Calculated properties

* cesium hexachloroplatinate(IV) in Fm-3m: GGA-PBE frequency of the highest optical mode at Γ in the computed cell 317.7 cm^-1
* BiSb3Se3Te3, two-dimensional crystal: DFT-LDA electron affinity χ 5.04 eV
* ordered TiSi0.5Ge0.5 in P21/m, neutral V_Ti defect (site 2 of 4), simulation box of 32 atoms: GGA-PBEsol density of states N(E) averaged over approximately EF ± 0.4 eV 0.511 states/eV per atom
* germanium monophosphide in C2/m, two-dimensional crystal, 2L: PBE0@PBE computed direct gap Eg,dir 2.062 eV; vs measured: bulk GeP (C2/m): band gap 0.9 eV